Calculated properties

At the HSE06 hybrid DFT level, CuCr2O4 [I41/amd] shows a bulk modulus calculated with the HSE06 hybrid functional of 192 GPa, a HSE06 shear modulus G of 89 GPa and a HSE06 Young's modulus of 231 GPa. Experiment gives it a bulk modulus of 152 GPa (powder, 300 K, diamond-cell X-ray diffraction in helium).
At the HSE06 hybrid DFT level, tetragonal SrTa2Nb2O6 [#123] shows a bulk modulus calculated with the HSE06 hybrid functional of 223 GPa, a HSE06 shear modulus G of 129 GPa and a HSE06 Young's modulus of 324 GPa.
According to HSE06 hybrid DFT, tetragonal ZrSiO4 [#141] has a bulk modulus calculated with the HSE06 hybrid functional of 226 GPa, a HSE06 shear modulus G of 107 GPa and a HSE06 Young's modulus of 278 GPa. Measurements on it find a bulk modulus of 225 GPa (zircon), a shear modulus of 109 GPa (zircon, single crystal, 298 K, isotropic average, nonmetamict) and a Young's modulus of 172 GPa (zircon, approximate).
According to HSE06 hybrid DFT, Mg3WN4 [Pmn21] has a bulk modulus calculated with the HSE06 hybrid functional of 131 GPa, a HSE06 shear modulus G of 63 GPa and a HSE06 Young's modulus of 162 GPa.
According to HSE06 hybrid DFT, β-Sr2SiO4 has a bulk modulus calculated with the HSE06 hybrid functional of 89 GPa, a HSE06 shear modulus G of 48 GPa and a HSE06 Young's modulus of 121 GPa.
According to HSE06+D3, rhombohedral Bi2MnTe4 [#166] has a bulk modulus calculated with the HSE06 hybrid functional of 45 GPa, a HSE06 shear modulus G of 26 GPa and a HSE06 Young's modulus of 66 GPa.
At the HSE06 hybrid DFT level, rhombohedral Sc3RhO6 [#148] shows a bulk modulus calculated with the HSE06 hybrid functional of 197 GPa, a HSE06 shear modulus G of 79 GPa and a HSE06 Young's modulus of 209 GPa.
At the HSE06 hybrid DFT level, orthorhombic ZrTi2N4 [#63] shows a bulk modulus calculated with the HSE06 hybrid functional of 267 GPa, a HSE06 shear modulus G of 176 GPa and a HSE06 Young's modulus of 432 GPa.
According to HSE06 hybrid DFT, HgGa4As4Se [R3m] has a bulk modulus calculated with the HSE06 hybrid functional of 67 GPa, a HSE06 shear modulus G of 39 GPa and a HSE06 Young's modulus of 98 GPa.
According to HSE06 hybrid DFT, iridarsenite (IrAs2) has a bulk modulus calculated with the HSE06 hybrid functional of 178 GPa, a HSE06 shear modulus G of 117 GPa and a HSE06 Young's modulus of 288 GPa.
At the HSE06 hybrid DFT level, In2Ga4O9 [P-3c1] shows a bulk modulus calculated with the HSE06 hybrid functional of 213 GPa, a HSE06 shear modulus G of 85 GPa and a HSE06 Young's modulus of 224 GPa.
According to HSE06 hybrid DFT, SrZnO2 [Pnma] has a bulk modulus calculated with the HSE06 hybrid functional of 100 GPa, a HSE06 shear modulus G of 55 GPa and a HSE06 Young's modulus of 140 GPa.
At the HSE06 hybrid DFT level, triclinic BiZrO4 [#2] shows a bulk modulus calculated with the HSE06 hybrid functional of 135 GPa, a HSE06 shear modulus G of 57 GPa and a HSE06 Young's modulus of 150 GPa.
At the HSE06 hybrid DFT level, orthorhombic BiInTe [#62] shows a bulk modulus calculated with the HSE06 hybrid functional of 19 GPa, a HSE06 shear modulus G of 12 GPa and a HSE06 Young's modulus of 31 GPa.
According to HSE06 hybrid DFT, ZnGaAsS [R3m] has a bulk modulus calculated with the HSE06 hybrid functional of 72 GPa, a HSE06 shear modulus G of 41 GPa and a HSE06 Young's modulus of 103 GPa.
At the HSE06 hybrid DFT level, orthorhombic Zn2InPN4 [#31] shows a bulk modulus calculated with the HSE06 hybrid functional of 180 GPa, a HSE06 shear modulus G of 92 GPa and a HSE06 Young's modulus of 237 GPa.